Computed values

1. cubic Ca3AsCl3 (Pm-3m, No. 221): DFT-PBEsol bulk modulus B 41 GPa
2. monoclinic Al6Te2Se3S (Cm, No. 8): PET-OMAD-S+D3(BJ) (machine-learned potential) bulk modulus B 32 GPa
3. trigonal InGa3S4 (P3m1, No. 156): SevenNet-l3i5+D3(BJ) (machine-learned potential) bulk modulus B 33 GPa
4. rhombohedral BiSbI6 (R3, No. 146): PET-MAD-S 1.6+D3(BJ) (machine-learned potential) bulk modulus B 12 GPa
5. Te (Pm-3m): DFT (r2SCAN) bulk modulus B 54 GPa [observed: Te (P3121): bulk modulus 23 GPa (298 K)]
6. trigonal MgZn2S3 (P3m1, No. 156): DFT-PBE bulk modulus B 64 GPa
7. tetragonal Al3As2Sb (I-4m2, No. 119): PET-MAD-S 1.6 (machine-learned potential) bulk modulus B 61 GPa
8. Pd3Cd7 (Im-3m): PET-OMat-S (machine-learned potential) bulk modulus B 61 GPa
9. cubic CaTiO3: DFT-PBE bulk modulus B 175 GPa [observed: CaTiO3 (Pnma): bulk modulus 176 GPa]
10. tetragonal RbN3 (P4/mmm, No. 123): DFT-PBEsol bulk modulus B 21 GPa [observed: RbN3 (I4/mcm): bulk modulus 18.4 GPa (295 K, in-situ high-pressure X-ray diffraction)]
11. cubic AlN (Fm-3m, No. 225): DFT (r2SCAN) bulk modulus B 278 GPa [observed: bulk modulus 221 GPa (rocksalt)]
12. monoclinic Al4PN3 (Cm, No. 8): optB88-vdW bulk modulus B 141 GPa
13. tetragonal Sn4SeTe3 (P4/mmm, No. 123): PET-OMat-S (machine-learned potential) bulk modulus B 39 GPa
14. monoclinic La2TaNbO8 (C2, No. 5): MACE-MPA-0 (machine-learned potential) bulk modulus B 112 GPa
15. rock salt GaAs: GFN1-xTB (tight binding) bulk modulus B 68 GPa [observed: GaAs (F-43m): bulk modulus 74.8 GPa (single crystal, 300 K, from single-crystal elastic constants)]
16. Ni3Ag3In2 (Pm): PET-OMat-S (machine-learned potential) bulk modulus B 109 GPa
17. L12 YTl3: PET-OMat-S (machine-learned potential) bulk modulus B 45 GPa
18. Nb (Im-3m): DFT (r2SCAN) bulk modulus B 178 GPa [observed: bulk modulus 170.3 GPa (bcc)]
19. monoclinic Mn3FeAs4 (Pm, No. 6): SevenNet-l3i5 (machine-learned potential) bulk modulus B 110 GPa
20. LuFe4P12 (Im-3): PET-OMat-S (machine-learned potential) bulk modulus B 152 GPa
21. ScInGaN3 (P3m1): DFT-PBEsol bulk modulus B 203 GPa
22. trigonal HgZn5STe5 (P3m1, No. 156): Stillinger-Weber (force field) bulk modulus B 58 GPa
23. ZrC (Fm-3m), on the lattice of TaC: DFT-PBEsol bulk modulus B 413 GPa [observed: unstrained ZrC (rock salt, Fm-3m): bulk modulus 223 GPa (single crystal, from measured single-crystal elastic constants)]
24. Nb3Ta3Al2 (Pmm2): PET-MAD-S 1.6 (machine-learned potential) bulk modulus B 149 GPa
25. tetragonal NbRe2 (I4/mmm, No. 139): optB88-vdW bulk modulus B 295 GPa
26. tetragonal Ca5OS4 (I4/mmm, No. 139): MACE-MPA-0 (machine-learned potential) bulk modulus B 57 GPa
27. In2Ga3AlSb6 (P3m1): SevenNet-0+D3(BJ) (machine-learned potential) bulk modulus B 45 GPa
28. trigonal KTlBr2 (P-3m1, No. 164): MACE-MPA-0 (machine-learned potential) bulk modulus B 20 GPa
29. trigonal SnSiC2 (P3m1, No. 156), P3m1 order with 38% unlike pairs: PET-OMAD-S+D3(BJ) (machine-learned potential) bulk modulus B 171 GPa
30. Ag2Cu3NiSn2 (Pm): PET-OMat-S (machine-learned potential) bulk modulus B 98 GPa
31. monoclinic RuCoNi2Si8 (Cm, No. 8): PET-OMat-S (machine-learned potential) bulk modulus B 157 GPa
32. Li2NiIn (F-43m): PW91 bulk modulus B 62 GPa